Computed values

Compound  Space group  System  Theory  Remark  Cell volume per atom [Å3/atom]  expt.
niobium vanadium nitride (NbVN2)  Imm2, #44  -  vdW-DF  -  10.2  -
Pb2FeTaO6 (lead iron tantalate)  Pmm2, #25  -  MACE-MPA-0 (machine-learned potential)  not the ground state  13.6  -
silver zinc aluminum telluride (Ag2ZnAlTe4)  Fmm2, #42  -  GGA-PBEsol  -  29.3  -
rubidium sodium arsenide (RbNa5As2)  Immm, #71  -0.5% equibiaxial strain in (010)  r2SCAN meta-GGA  -  31.6  -
barium cobalt platinum nitride (Ba2CoPtN)  P4/mmm, #123  -  PET-OMat-S (machine-learned potential)  not the ground state  23.3  -
tetragonal barium molybdate  -  -  PET-OMat-S (machine-learned potential)  -  17.4  volume 16.67 Å³/atom (298 K, diffraction)
fcc argon  -  -  rVV10  -  34.5  -
Rh-Cu-Ag compound Rh3Cu2Ag2  I4/mmm, #139  -  GGA-PBEsol  -  13.8  -
Nb4Ta3Mo2  P-3m1  -  DFT-LDA  -  16.5  -
TiPtTe4  P2/m  -  rev-vdW-DF2  -  26.6  -
Y-Ni-Ga compound YNi2Ga  P6_3/mmc, #194  -4.5% equibiaxial strain in (0001)  GGA-PBEsol  -  15.1  -
AlAsGaP  Pmm2, #25  -3% equibiaxial strain in (001)  GFN1-xTB (tight binding)  -  21.5  -
nickel copper phosphide (Ni5CuP)  P4/mmm, #123  -  GGA-PBEsol  -  11.0  -
cubic Laves phase Mn2U  -  -  GGA-PBEsol  doubtful  13.8  volume 15.36 Å³/atom (diffraction)
lutetium carbide (Lu3C2)  P-3m1, #164  -  HSEsol+SOC  -  19.0  -
ScAsO4 (scandium arsenate)  P2_1/c, #14  -  r2SCAN meta-GGA  -  10.4  -
Hg5MgSeTe5  P3m1, #156  -  PET-OMAD-S+D3(BJ) (machine-learned potential)  -  32.0  -
Bi2HoIO4  P4/mmm, #123  -  GGA-PBEsol  -  18.0  volume 18.15 Å³/atom (diffraction)
galena (lead sulfide)  -  -  r2SCAN meta-GGA  -  26.6  volume 25.98 Å³/atom (200 K, diffraction)
Sr2Cu3O5  Cmmm  +1.6% uniaxial strain along [100]  r2SCAN meta-GGA  -  13.2  -
scandium titanium oxide (Sc2TiO5)  Cmcm, #63  +1.6% equibiaxial strain in (001)  MACE-MPA-0 (machine-learned potential)  -  13.1  -
manganese ruthenium gold antimonide (Mn2RuAuSb2)  P-4m2, #115  -  mBEEF  -  19.8  -
LaTaO4 (lanthanum tantalate)  Pbca, #61  -1.2% equibiaxial strain in (001)  r2SCAN+SOC  -  13.7  unstrained LaTaO4 (Pbca): volume 13.66 Å³/atom (diffraction)
Mg-Sc-Al compound MgScAl6  P4/mmm, #123  -  MS-B86bl  -  17.7  -